Formula & Symmetry & Case & experimental value & Functional & Remark & Result \\
\hline
AlW2 & P-3m1 & - & - & RPBE & −1.37 eV on another face & N adsorption energy (RPBE) -1.77 eV \\
NbHoGe(001) slab & P4/nmm & - & - & r²SCAN & - & E_vac − E_F 2.30 eV \\
indium triphosphide (InP3) & R-3m & (0001) surface & - & RPBE & - & adsorption energy of CO calculated with the RPBE functional -0.09 eV; adsorption energy of COOH calculated with the RPBE functional -0.15 eV; E_ads(CO) − E_ads(COOH) (RPBE) 0.06 eV \\
TaInSr2O6 & I4/m & - & TaInSr2O6 (P21/c): band gap 3.84 eV (powder, diffuse reflectance) & r²SCAN & - & calculated band gap 4.85 eV \\
GdNiAl2 & Cmcm & (130) surface & - & r²SCAN & - & surface energy 1.46 J m⁻² \\
PtHf6C4 & Cmcm & - & - & r²SCAN & - & bulk modulus K 207 GPa \\
Zr5Ge2Te2 & Cmce & - & - & r²SCAN+rVV10 & - & mass density 7.45 g/cm³; E_compound − E_competing phases 31 meV per atom; cohesive energy of the solid 5.74 eV atom⁻¹; Fermi-level density of states 0.40 per eV per atom \\
ZrMg2O4 & C2/m & Ti in an interstitial position (Ti_i) & - & r²SCAN, against HSE06's band edges & - & donor depth below E_c 0.61 eV; ionization energy of the deepest defect level, measured from the nearer band edge 2.62 eV \\
ZnCu2SiTe2S2 & C2 & Rh substituting for Si (Rh_Si) & - & the study of a defect (r²SCAN, along one configuration coordinate) & - & full width at half-maximum (FWHM) of the defect-related PL band at 300 K 0.20 eV; Huang-Rhys factor of the defect 7.1 \\
In2AgAsTe2(001) slab & I-4m2 & - & - & r²SCAN+rVV10 & - & surface energy 0.32 J m⁻² \\
Ti2Sc2N3 & C2/m & Cu in an interstitial position (Cu_i) & - & r²SCAN & - & Cu–host binding energy for a single guest atom -2.62 eV; volume change on inserting one Cu atom 10.9 Å³; change in total magnetic moment of the cell on adding one Cu atom 0.00 μ_B \\
Ba3Si2As4 & C2/c & - & - & HSE & - & calculated E_g^dir 1.40 eV; calculated electronic band gap E_g with SOC included 1.32 eV \\
zinc-blende gallium arsenide & - & Sn substituting for Ga (Sn_Ga) & - & the study of a defect (r²SCAN, against HSE06's band edges) & - & formation energy of the defect with the Fermi level at mid-gap, under growth conditions that favour it 0.29 eV \\
Mo3BaSe3(10-10) slab & P6_3/m & - & - & RPBE & - & DFT-RPBE adsorption energy E_ad of molecularly adsorbed CO2 -0.93 eV \\
VNa2O3 & C2/m & - & - & r²SCAN & - & modulus of rigidity (G) 65 GPa; Young modulus 160 GPa \\
C11b Al2Fe & - & - & - & r²SCAN & - & modulus of rigidity (G) 120 GPa; Young modulus 274 GPa \\